DFT results

Compound & Space group & System & Method & Remark & Result & lab value \\
\hline
Ba-Zn-Sn compound BaZn$_{2}$Sn$_{2}$ & - & film, in (100) orientation,, approximately 7 Å thick, with Rb on the outermost Ba sites & WC & - & DOS within ~0.2 eV of E$_{F}$ 0.495 states/eV per atom & - \\
Nb$_{2}$WO$_{8}$ (niobium tungsten oxide) & Cmmm & - & PBE & - & mean atomic volume 12.1 A^3/atom & - \\
IrSi (iridium silicide) & P2$_{1}$3 & - & PET-MAD-S 1.6 (machine-learned potential) & - & mean atomic volume 13.3 A^3/atom & IrSi (Pnma): volume = 13.99 Å³/atom (diffraction) \\
Sc$_{3}$GaBAlN$_{6}$ & Cm & - & PBEsol & - & calculated density 3.942 g/cm^3; ⟨d$_{NN}$⟩ 1.851 Å; a 11.12 Å; b-axis lattice constant 3.332 Å; unit cell dimension c 7.456 Å; lattice parameter β (conventional cell) 95.25 degrees & - \\
Bi3SbS2Te4 & Cm & (010) surface, 6.3 Å film & BLYP & doubtful: it includes the strain energy of another functional's geometry & γ$_{surf}$ 0.17 J m-2 & - \\
Sr-Ag compound SrAg$_{2}$ & Imma & - & PET-OMat-S (machine-learned potential) & - & mean atomic volume 26.4 A^3/atom & volume = 25.57 Å³/atom (diffraction) \\
La-Pd compound LaPd$_{5}$ & P6/mmm & - & PBE & - & DOS within ~0.4 eV of E$_{F}$ 0.744 states/eV per atom & - \\
TiSnS$_{4}$ (titanium tin sulfide) & Imma & (110)-oriented surface, t$_{film}$ = 7.5 Å & RPBE & doubtful: it includes the strain energy of another functional's geometry & γ$_{surf}$ 0.11 J m-2 & - \\
Cu-Al compound CuAl$_{3}$ & R$\bar{3}$m & (010)-oriented surface, t$_{film}$ = 5.6 Å & PBE & doubtful: it includes the strain energy of another functional's geometry & γ$_{surf}$ 0.98 J m-2 & - \\
(110) B2 TiRu surface & Pm$\bar{3}$m & t$_{film}$ = 10.9 Å & PBEsol & doubtful: it includes the strain energy of another functional's geometry & γ$_{surf}$ 2.83 J m-2 & - \\
(010) Ta$_{2}$CSe surface & Imm2 & t$_{film}$ = 9.7 Å & LDA+SOC & - & vacuum work function 4.78 eV & - \\
Al6PAs5 & Pm & - & GFN1-xTB (tight binding) & - & modulus of rigidity (Hill average) 29.36 GPa; E$_{VRH}$ 77.05 GPa; maximum phonon frequency at Γ (simulation cell) 405.9 cm^-1; Voigt-Reuss-Hill Poisson ratio ν$_{VRH}$ 0.312; empirical-model Hv 4.434 GPa; longitudinal wave velocity of the polycrystalline aggregate 5.435 km/s & - \\
BiSbTe$_{3}$ & - & Te-site Se (next to 2 Bi and 1 Sb) in a sheet, 1 in every 12 substituted & PBEsol & - & ΔE$_{sub}$ -0.21 eV & - \\
Sc-Mn-Au compound ScMnAu$_{4}$ & C2/m & - & MACE-MPA-0 (machine-learned potential) & - & softest optical mode frequency at q = 0 (negative if unstable) 58.85 cm^-1 & - \\
HgCd$_{4}$Te$_{2}$Se$_{3}$ & Cm & - & PET-OMat-S+D3(BJ) (machine-learned potential) & - & B$_{0}$ 45 GPa & - \\
CuTaO3 & Cmcm & neutral Cu vacancy, 30-atom cell, from the pure elements & PBE & - & defect formation energy 0.12 eV & - \\